{"formula": "zinc-blende CdTe", "sg": "F-43m", "case": "-1% equibiaxial strain in (001)", "measured": "unstrained CdTe (F-43m): volume = 34.01 Å³/atom (diffraction)", "xc": "r2SCAN", "V/N [A^3/atom]": 34.7}
{"formula": "tetragonal Pb2Hg3Te5", "sg": "I-4m2", "xc": "PBEsol", "V/N [A^3/atom]": 39.0}
{"formula": "SnSiC2", "sg": "P63mc", "xc": "r2SCAN+D3(BJ)", "V/N [A^3/atom]": 13.0}
{"formula": "tetragonal Sn2CTe2", "sg": "I4/mmm", "xc": "rev-vdW-DF2", "V/N [A^3/atom]": 23.2}
{"formula": "Ti2NbCu3", "sg": "P3m1", "case": "at 15 GPa", "xc": "PBEsol", "V/N [A^3/atom]": 13.0}
{"formula": "trigonal BeCd3Se2Te2", "sg": "P3m1", "xc": "SevenNet-0 (machine-learned potential)", "V/N [A^3/atom]": 29.4}
{"formula": "cubic BiTiO3", "sg": "Pm-3m", "case": "P = 4 GPa", "xc": "PBEsol", "V/N [A^3/atom]": 11.8}
{"formula": "tetragonal ordered AgI0.5Br0.5", "sg": "P4/mmm", "xc": "r2SCAN", "V/N [A^3/atom]": 26.7}
{"formula": "orthorhombic WTe2", "sg": "Pnma", "xc": "rVV10", "V/N [A^3/atom]": 27.1}
{"formula": "orthorhombic NaZnHI2", "sg": "Pmmm", "xc": "SevenNet-0 (machine-learned potential)", "V/N [A^3/atom]": 24.7}
{"formula": "rhombohedral Ni3S2", "case": "+2.4% equibiaxial strain in (11-20)", "measured": "unstrained Ni3S2 (R32): volume = 13.50 Å³/atom (diffraction)", "xc": "PET-MAD-S 1.6 (machine-learned potential)", "V/N [A^3/atom]": 13.5}
{"formula": "cubic PbSi3C4", "sg": "P-43m", "xc": "GFN1-xTB (tight binding)", "V/N [A^3/atom]": 12.4}
{"formula": "trigonal ordered CuIn0.5Ga0.5O2", "sg": "P-3m1", "case": "+2.4% equibiaxial strain in (0001)", "xc": "MACE-MPA-0 (machine-learned potential)", "V/N [A^3/atom]": 13.4}
{"formula": "monoclinic CuGaW2O8", "sg": "P2", "xc": "PBEsol", "V/N [A^3/atom]": 10.6}
{"formula": "rhombohedral Ti4CrN5", "sg": "R-3m", "case": "P = 6 GPa", "xc": "MACE-MPA-0 (machine-learned potential)", "V/N [A^3/atom]": 9.1}
{"formula": "Zn5Sn", "sg": "R32", "case": "at 5 GPa", "xc": "LDA", "V/N [A^3/atom]": 15.3}